DFT results

compound  space group  functional  remark  result  expt.
KNa5O3  I-4m2  r2SCAN  -  magnetization M 0.0 μB per atom  -
Ra3TeF4  P4/mmm, #123  r2SCANh  -  cell volume per atom 26 Å³ per atom  -
ScMgOsSn  F-43m  r2SCAN  -  magnetization M 0.0 μB per atom  -
NaBe2(BO3)F2  P21  HSE06  -  calculated direct gap E_g^dir 8.11 eV  -
Li4SiO4  R3m, #160  HSE06  -  calculated direct gap E_g^dir 7.62 eV; density 2.50 g/cm³  Li4SiO4 (P21/m): density 2.39 g/cm³ (298 K)
Sr3ZnTiN4  P4/nmm  r2SCAN  -  cell volume per atom 17 Å³ per atom  -
MnWBr4  C2, #5  r2SCAN+U+rVV10  -  ΔH_f -0.7 eV per atom  -
Tl2MoSiF6  Fm-3m  r2SCAN+U  -  density 5.89 g/cm³; energy relative to competing phases 371 meV atom⁻¹  -
In(OH)3  P1, #1  r2SCAN+rVV10  -  calculated direct gap E_g^dir 3.65 eV  In(OH)3 (Im-3): band gap 5.17 eV
RbCrCl3  C2/c, #15  r2SCAN+U+rVV10  -  magnetization M 0.0 μB per atom  -
PbLuO2Br  Cmcm, #63  r2SCAN  -  high-frequency dielectric constant ε_∞ (r2SCAN) 4.96  -
W2CoOs4Ir  Amm2  r2SCAN  -  B_0 379 GPa  -
NaLiBe2F6  C2/c, #15  PBE  -  ΔH_f -3.1 eV per atom  -
CsCoO2  Fd-3m, #227  r2SCAN+rVV10  -  density 5.10 g/cm³; energy relative to competing phases 59 meV atom⁻¹; E_coh per atom 4.30 eV per atom  -
LiCaN  P42/mmc, #131  AFQMC on cohesion (with the RPA's size correction)  -  E_coh (AFQMC) 3.48 eV per atom; fraction of the cohesive energy due to electron correlation 49 %  -
GdZnSi  P-6m2, #187  r2SCAN  -  ΔH_f -0.7 eV per atom  -
SrSiAsP  I212121, #24  r2SCAN+rVV10  -  cell volume per atom 24 Å³ per atom  -
LaFeO2  R-3m, #166  r2SCAN+U  -  maximum local moment m_max 2.72 μB; net magnetization 0.00 T; energy gain of the FM state over the most stable alternative spin configuration -14.1 meV per magnetic atom  -
Fe3Ge2Sb  P6/mmm, #191  r2SCAN  -  density 7.69 g/cm³; energy relative to competing phases 64 meV atom⁻¹; E_coh per atom 4.04 eV per atom; DOS(E_F) 0.16 per eV per atom  -
BiSCl  Pnma, #62  PBE  -  ΔH_f -0.7 eV per atom  formation enthalpy -207.5 kJ/mol (powder, 298 K, decomposition pressure measurements)
MgPdF6  P21/c, #14  r2SCAN+rVV10  -  density 4.09 g/cm³; energy relative to competing phases 52 meV atom⁻¹; E_coh per atom 3.78 eV per atom  MgPdF6 (LiSbF6 type, R-3): density 4.21 g/cm³ (X-ray)
La2Au3Sb  Pmm2, #25  r2SCAN  -  calculated VBM–CBM gap 0.0 eV  -
TiTeI  P21/m, #11  r2SCAN+rVV10  the magnetic order is undecided  maximum local moment m_max 0.91 μB; net magnetization 0.13 T; spin polarization ratio at the Fermi energy (absolute value) 100 %; energy gain of the FM state over the most stable alternative spin configuration 4 meV per magnetic atom  -
GdCuF6  I4/m, #87  r2SCAN  -  calculated direct gap E_g^dir 2.10 eV  -